Simulation summary

We ran DFT-PBEsol on CuIr (P-6m2) and found that its volume is 13 Å³ per atom. We ran WC+SOC on vacancy-ordered double perovskite Rb2PtCl6 (Fm-3m) and found that its computed band gap is 1.6 eV. We ran DFT-PBEsol on VSc (Pm-3m) (remark: not the ground state) and found that its net moment is 1.7 μB per atom. When α-GeTe (R3m) (uniaxial strain ∥ [1-100]: -1%) is calculated with DFT-PBEsol (remark: doubtful: the gap is so narrow that the bands may be inverted), the hole mass (harmonic mean over directions) is 0.120 m_e. In experiments on GeTe (R3m), the hole mass is 0.3 m_e (2e+20 carriers per cm³, density-of-states). We ran DFT-PBEsol on GaAlN2 (R-3m) (-1% biaxial strain in the (11-20) plane) and found that its lattice constant c is 14.20 Å, its density is 5.936 g/cm³, its mean distance to the nearest neighbour is 2.035 Å, its shortest distance from N to its first shell of neighbours is 2.020 Å, its longest distance from N to its first shell of neighbours is 2.091 Å and its strain normal to the (11-20) plane is 0.396 %. When fcc Ca (Fm-3m) (-4.5% biaxial strain in (001), no Poisson relaxation) is calculated with DFT-PBEsol (remark: doubtful), the resistivity from phonons at 300 K (in the basal plane) is 15.91 μΩ cm, the resistivity from phonons at 300 K (along c) is 16.71 μΩ cm, the electron-phonon coupling constant λ is 0.167 and the electrons' mean free path at 300 K is 13.55 nm. In experiments on unstrained Ca (Fm-3m), the resistivity is 3.45 μΩ cm (293 K, electrical conductivity) and the resistivity is 3.42 μΩ cm (298 K). When hcp Mg is calculated with DFT (r2SCAN), the volume is 22 Å³ per atom. In experiments on it, the volume is 23.79 Å³/atom (diffraction). When ZnSiN2 (P3m1) is calculated with DFT-PBEsol, the lattice constant a is 3.044 Å, the lattice constant c is 5.210 Å, the density is 4.825 g/cm³, the mean distance to the nearest neighbour is 1.781 Å, the shortest distance from N to its first shell of neighbours is 1.654 Å and the longest distance from N to its first shell of neighbours is 2.083 Å. We ran DFT-PBE on antiperovskite Ca3NSb ((111) biaxial strain, ε = -1%) and found that its mean electron mass is 0.14 electron masses. We ran DFT-PBE on rock-salt NaBr (Fm-3m) and found that its volume is 28 Å³ per atom. In the lab, it shows a volume of 26.65 Å³/atom (305 K, diffraction). When C54 TiSi2 (Fddd) (at 8 GPa) is calculated with WC, the computed band gap is 0.0 eV. When TiSi2 (face-centred orthorhombic, Fddd) at ambient pressure is measured, the band gap is 0 eV (a metal, no gap). When GaBP2 (R3m) ((0001) biaxial strain, ε = +2%) is calculated with PBE+D3(BJ), the lattice constant a is 3.577 Å, the lattice constant c is 17.49 Å, the density is 3.663 g/cm³, the mean distance to the nearest neighbour is 2.081 Å, the shortest distance from B to its first shell of neighbours is 1.953 Å and the longest distance from B to its first shell of neighbours is 2.149 Å. When AlB3N4 (P-43m) is calculated with PET-OMAD-S (machine-learned potential), the mean lattice thermal conductivity at 300 K is 133.6 W/(m K) and the mean lattice thermal conductivity at 300 K with a single isotope of each element is 141.4 W/(m K). When LiF (Fm-3m) (at 6 GPa) is calculated with GLLB-SC, the mean electron mass is 0.94 electron masses. We ran DFT-PBEsol on TiSi2C3 (I-4m2) (+3% biaxial strain in (001), no Poisson relaxation) and found that its computed band gap is 0.8 eV. We ran DFT-PBE on GeSiC2 (R3m) ((0001) biaxial strain, ε = +2.4%) and found that its hole mass (harmonic mean over directions) is 0.354 m_e, its energy relative to the unstrained cell is 18.61 meV/atom and its mean in-plane stress, positive in tension is 9.988 GPa.